{"compound": "Ti₅C₄O", "space_group": "Immm, #71", "system": "(001) slab, 15.2 Å slab", "method": "HSEsol", "work function [eV]": 3.57}
{"compound": "AlB2P2As", "system": "(100) film, about 9 Å thick (on the ordered crystal's own axes), with N for the outermost As", "method": "DFT-PBEsol", "work function [eV]": 4.84}
{"compound": "1T-PdSe2", "space_group": "P-3m1", "system": "(11-20) surface, 5.6 Å film", "experiment": "PdSe2 (puckered pentagonal layered, Pbca): work function 4.88 eV (film, 20 layers, Kelvin probe force microscopy)", "method": "DFT-r2SCAN", "work function [eV]": 5.47}
{"compound": "MgYRh", "space_group": "P6̄2m, #189", "system": "(101̄0) slab, 18.8 Å slab", "method": "r2SCAN+SOC", "work function [eV]": 2.99}
{"compound": "chromium diphosphide", "space_group": "C2/m, #12", "system": "(100) slab, 17.6 Å slab", "method": "DFT-PBEsol", "work function [eV]": 4.63}
{"compound": "AgSn₂As₃", "space_group": "Cc, #9", "system": "(010) slab, 6.4 Å slab", "method": "DFT-PBEsol", "remark": "doubtful", "work function [eV]": 4.76}
{"compound": "MnFe₂Ni₂", "space_group": "R3̄m, #166", "system": "(0001) slab, 8.0 Å slab", "method": "BEEF-vdW", "work function [eV]": 4.67}
{"compound": "Ni₂AgAl₃", "space_group": "P4/mmm, #123", "system": "(110) slab, 10.2 Å slab", "method": "rev-vdW-DF2", "work function [eV]": 4.82}
{"compound": "CaIr₂GaSi", "system": "(100)-oriented slab, ≈8-Å-thick layer, indices in the ordered crystal's lattice basis", "method": "DFT-HSE06", "work function [eV]": 4.15}
{"compound": "Mg₂NbPd₃", "space_group": "P4/mmm, #123", "system": "(110) slab, 4.1 Å slab", "method": "DFT-HSE06", "work function [eV]": 4.05}
{"compound": "Co3Ge2", "space_group": "R-3m", "system": "(10-11) surface, 4.2 Å film", "method": "LDA+SOC", "work function [eV]": 4.94}
{"compound": "TaNi4Ga", "space_group": "C2/m", "system": "(010) surface, 11.7 Å film", "method": "HSEsol", "work function [eV]": 4.73}
{"compound": "Ba₃Ca", "space_group": "P6̄m2, #187", "system": "(112̄0) slab, 4.2 Å slab", "method": "WC", "remark": "doubtful: a label or description may not fit the structure that was computed", "work function [eV]": 2.32}
{"compound": "W₆Ag", "space_group": "C2/m, #12", "system": "(110) slab, 8.1 Å slab", "method": "DFT-PBEsol", "work function [eV]": 4.15}
{"compound": "HfTiN₂", "space_group": "C2/m, #12", "system": "(100) slab, 13.9 Å slab", "method": "DFT (LDA)", "work function [eV]": 3.23}
{"compound": "Co₂Ni", "space_group": "I4/mmm, #139", "system": "(100) slab, 3.7 Å slab", "method": "DFT (LDA)", "work function [eV]": 4.44}
{"compound": "Sb₄Se₃Te₃", "system": "Ge incorporated on the Sb sublattice (Ge_Sb) (site 2 of 4) in a sheet, 1 in every 8 substituted", "method": "DFT (LDA)", "remark": "doubtful", "work function [eV]": 5.42}
{"compound": "Ti₃VCo₄", "space_group": "P4/mmm, #123", "system": "(110) slab, 6.2 Å slab", "method": "DFT-r2SCAN", "remark": "doubtful", "work function [eV]": 4.25}
{"compound": "Ba₆O₅F", "space_group": "C2/m, #12", "system": "(010) slab, 17.4 Å slab", "method": "DFT-PBEsol", "work function [eV]": 2.31}
{"compound": "Ba₃Ga₄Si₂", "space_group": "C2/m, #12", "system": "(110) slab, 12.1 Å slab", "method": "DFT-PBEsol", "work function [eV]": 3.24}
{"compound": "Ba₂Mg₃Pt₂", "space_group": "C2/m, #12", "system": "(110) slab, 4.0 Å slab", "method": "DFT-PBEsol", "work function [eV]": 2.24}
{"compound": "Pt₅Cu", "space_group": "P4/mmm, #123", "system": "(110) slab, 5.8 Å slab", "method": "DFT-PBEsol", "work function [eV]": 5.66}
{"compound": "Hf₃S₂SeTe₃", "system": "nanosheet", "method": "DFT (LDA)", "work function [eV]": 4.95}
{"compound": "MoPt₂", "space_group": "Immm, #71", "system": "(100) slab, 9.6 Å slab", "method": "vdW-DF3-opt1", "work function [eV]": 4.91}
{"compound": "WRu2Zn", "space_group": "Fm-3m", "system": "(110) surface, 6.4 Å film", "method": "r2SCAN+SOC", "work function [eV]": 4.81}
{"compound": "Ba₂Au₅Ga", "space_group": "I4mm, #107", "system": "(100) slab, 16.3 Å slab", "method": "DFT-r2SCAN", "work function [eV]": 3.81}
{"compound": "Zr4Ag3", "space_group": "I4/mmm", "system": "(100) surface, 8.4 Å film", "method": "DFT-PBEsol", "work function [eV]": 3.53}
{"compound": "Y₂Ta₂C₃", "space_group": "C2/m, #12", "system": "(001) slab, 5.4 Å slab", "method": "r2SCAN+D3(BJ)", "work function [eV]": 3.93}
{"compound": "BaMg₂Ag₂Ga₂", "space_group": "R3̄m, #166", "system": "(101̄1) slab, 7.8 Å slab", "method": "DFT-PBEsol", "work function [eV]": 3.83}
{"compound": "Sc₂Cu₂In", "space_group": "P4/mbm, #127", "system": "(101) slab, 12.3 Å slab", "method": "AM05", "work function [eV]": 2.88}
{"compound": "Nb₅Mo", "space_group": "P4/mmm, #123", "system": "(110) slab, 9.2 Å slab", "method": "DFT (LDA)", "work function [eV]": 4.71}
{"compound": "HfTa₂Mn₃", "system": "(110)-oriented slab, thickness t ≈ 9 Å", "method": "DFT-PBEsol", "work function [eV]": 4.66}